Computed values

| crystal | space group | system | theory | result | experiment |
|---|---|---|---|---|---|
| La<sub>2</sub>Rh<sub>5</sub>B<sub>4</sub> | Fmmm | (011) surface | r²SCAN | surface energy 1.73 J/m² | - |
| CaSc4O6 | Cmcm | (130) surface | r²SCAN | surface energy 1.07 J/m² | - |
| NiGeO<sub>2</sub> | P2<sub>1</sub> | - | r²SCAN+U | bulk modulus 19 GPa | - |
| Zr6CoAl2 | P-62m | - | PBEsol | energy of formation -0.35 eV per atom | - |
| Ir<sub>3</sub>Si | I4/mcm | - | r²SCAN | bulk modulus 321 GPa | - |
| stannite Ag<sub>2</sub>CdGeSe<sub>4</sub> | I-42m | - | r²SCAN+rVV10 | net moment 0.00 μB per atom | - |
| Cs<sub>2</sub>Li<sub>2</sub>GeO<sub>4</sub> | P-1 | (001) surface | r²SCAN | surface energy 0.32 J/m² | - |
| MgV<sub>2</sub>O<sub>4</sub> | I4<sub>1</sub>/a | - | r²SCAN+U | density 4.22 g/cm³; energy above competing phases -32 meV/atom | MgV2O4 (spinel, Fd-3m): density = 4.246 g/cm³ (X-ray density) |
| Lu<sub>2</sub>Co<sub>2</sub>Cl | P6<sub>3</sub>/mmc | - | r²SCAN | shear modulus 10 GPa; Young's modulus 27 GPa | - |
| MnGa4O8 | C2/m | - | r²SCAN | bulk modulus 169 GPa | - |
| Hf<sub>3</sub>NbCo<sub>8</sub> | R3m | - | r²SCAN+DMFT at 600 K with a fixed double counting, paramagnetic | paramagnet's gap by DMFT 0.0 eV; mass enhancement by DMFT 1.36; electronic heat capacity coefficient γ by DMFT, per formula unit 53.3 mJ/(mol K²); instantaneous local moment by DMFT 1.761 μB; lasting local moment by DMFT 0.22 μB | - |
| Ti<sub>4</sub>CoBi<sub>2</sub> | I4/mcm | - | r²SCAN | bulk modulus 86 GPa | - |
| Sc3MgIr4 | R-3m | - | r²SCAN | energy of formation -0.96 eV per atom | - |
| K<sub>2</sub>Zr<sub>2</sub>O<sub>5</sub> | Pnna | - | r²SCAN+U | volume 15.3 Å³ per atom | volume = 15.36 Å³/atom (diffraction) |
| K<sub>3</sub>Ag<sub>3</sub>Bi<sub>2</sub> | R-3m | - | r²SCAN+rVV10 | energy of formation -0.31 eV per atom | - |
| BiIn<sub>3</sub>Te<sub>2</sub> | I4/mmm | - | r²SCAN+rVV10 | shear modulus 24 GPa; Young's modulus 62 GPa | - |
| ZrP<sub>2</sub>O<sub>6</sub>F<sub>2</sub> | P-3m1 | (0001) surface | r²SCAN+rVV10 | ionization potential 8.29 eV | - |
| LiNi<sub>2</sub>O<sub>4</sub> | Imma | - | r²SCAN+U | net moment 0.14 μB per atom | - |
| V<sub>2</sub>RuB<sub>2</sub> | P4/mbm | - | r²SCAN | energy of formation -0.68 eV per atom | - |
| CsCl-type TiFe | - | - | r²SCAN | energy of formation -0.22 eV per atom | formation enthalpy = -45 kJ/mol, or -0.2332 eV/atom (298 K, solution calorimetry in liquid Al) |
| Ca2MnWO6 | R3 | - | HSE06 | computed least direct gap 3.48 eV; density 5.57 g/cm³; energy above competing phases 22 meV/atom | - |
| CaO<sub>3</sub> | Aea2 | - | HSE06 | computed least direct gap 4.79 eV; density 2.99 g/cm³; energy above competing phases 107 meV/atom | - |
| MgBe<sub>2</sub>Te<sub>3</sub> | Cc | - | AFQMC on cohesion (with the RPA's size correction) | cohesive energy by AFQMC 3.298 eV per atom; share of the cohesive energy that comes from correlation 34 % | - |
| PbLa<sub>2</sub>Br<sub>2</sub> | R-3m | - | r²SCAN+rVV10 | energy of formation -1.61 eV per atom | - |
| Y<sub>3</sub>FeAl<sub>3</sub>Si<sub>2</sub> | P-62m | - | PBEsol | energy of formation -0.69 eV per atom | - |
| ThHg<sub>2</sub>Sn | I4/mmm | - | r²SCAN | net moment 0.00 μB per atom | - |
| MnCo2Al4 | I4/mmm | - | r²SCAN | volume 12.6 Å³ per atom | - |
| CoGa<sub>3</sub> | P4<sub>2</sub>/mnm | - | r²SCAN | computed band gap 0.00 eV | band gap = 0 eV (tetragonal, a metal, no gap) |
| NiRh<sub>2</sub>Te<sub>4</sub> | C2/m | - | r²SCAN | energy of formation -0.36 eV per atom | - |
| NiAs-type BaO | P6<sub>3</sub>/mmc | - | AFQMC on cohesion (against r²SCAN+rVV10) | correction by AFQMC to the cohesive energy -0.28 eV per atom | - |
| ZnAlSbTe | R3m | - | a fit to the RPA's screening (on r²SCAN's bands) | inverse range of the screening 1.15 Å⁻¹ | - |
| arsenopyrite-type RuSbTe | - | (100) surface | r²SCAN | surface energy 0.93 J/m² | - |